{"formula": "ZnCoS2", "sg": "P3m1", "xc": "r2SCAN meta-GGA", "density [g/cm³]": 4.13, "cohesive energy [eV/atom]": 3.75}
{"formula": "LuTaO4", "sg": "Pnna", "xc": "r²SCAN, harmonic", "lowest optical phonon at Γ (negative if imaginary) by r2SCAN [cm⁻¹]": 72, "highest phonon at Γ without the LO shift by r2SCAN [cm⁻¹]": 830, "lowest phonon among the waves that double the cell (negative if imaginary) by r2SCAN [cm⁻¹]": 42, "most imaginary phonon (negative, or 0 if there is none) by r2SCAN [cm⁻¹]": 0, "top of the phonon spectrum by r2SCAN [cm⁻¹]": 850, "mean phonon frequency by r2SCAN [cm⁻¹]": 363}
{"formula": "Cs2CrF4", "sg": "Cmce", "xc": "r²SCAN+U", "formation energy [eV/atom]": -2.9}
{"formula": "MnReO4", "sg": "Cm", "xc": "r2SCAN meta-GGA", "net magnetic moment [μB/atom]": 0.0}
{"formula": "TiCl3", "sg": "C2/c", "xc": "r²SCAN+U", "formation energy [eV/atom]": -1.8, "expt.": "TiCl3 (phase not stated): formation enthalpy -165 kcal/mol (298 K)"}
{"formula": "MgMnGe", "sg": "P4/nmm", "xc": "DFT (PBE)", "largest atomic moment [μB]": 3.59, "magnetisation [T]": 0.00, "size of the spin polarisation at Fermi level [%]": 0.0, "lead of parallel spins over the best other order [meV per magnetic atom]": -238, "expt.": "ordered moment 3.3 μB (powder, for Mn, 2 K, neutron diffraction)"}
{"formula": "LiCuAl2", "sg": "Cmcm", "case": "no spin", "xc": "r2SCAN meta-GGA", "bulk modulus [GPa]": 72}
{"formula": "Au12S5Br2", "sg": "I-42m", "xc": "HSE06 hybrid DFT", "theoretical band gap [eV]": 1.9}
{"formula": "RbGd2AsS2", "sg": "P6_3/mmc", "xc": "DFT (PBE)", "density [g/cm³]": 5.36, "cohesive energy [eV/atom]": 4.58}
{"formula": "Be4Ni2N3", "sg": "P-3m1", "xc": "DFT (PBE)", "bulk modulus [GPa]": 188}
{"formula": "YFe2B2", "sg": "I4/mmm", "case": "no spin", "xc": "r2SCAN meta-GGA", "formation energy [eV/atom]": -0.3}
{"formula": "CsYCoS3", "sg": "Cmcm", "xc": "r²SCAN linear response, mean field", "mean-field Néel temperature by linear response [K]": 149}
{"formula": "Cs2Ag2CrSe4", "sg": "Ibam", "case": "double counting: following, kelvin: 600", "xc": "PBEsol+DMFT at 600 K, paramagnetic", "gap of the paramagnet by DMFT [eV]": 0.0, "paramagnet's largest lasting local moment along one axis by DMFT [μB]": 2.3, "largest instantaneous local moment along one axis by DMFT [μB]": 2.72}
{"formula": "NdYO3", "sg": "Cmc21", "xc": "HSE06 hybrid DFT", "remark": "4f levels left out", "theoretical band gap [eV]": 4.3}
{"formula": "YPb3", "sg": "Pm-3m", "xc": "the RPA on formation and cohesion (on PBEsol's orbitals)", "formation energy by the RPA [eV per atom]": -0.35, "cohesive energy by the RPA [eV per atom]": 3.46, "expt.": "formation enthalpy -112.1 kJ/mol (direct isoperibol calorimetry)"}
{"formula": "AgVO3", "sg": "R-3", "xc": "r²SCAN+U", "volume [Å³/atom]": 12, "expt.": "AgVO3 (C2/c): volume 14.08 Å³/atom (diffraction)"}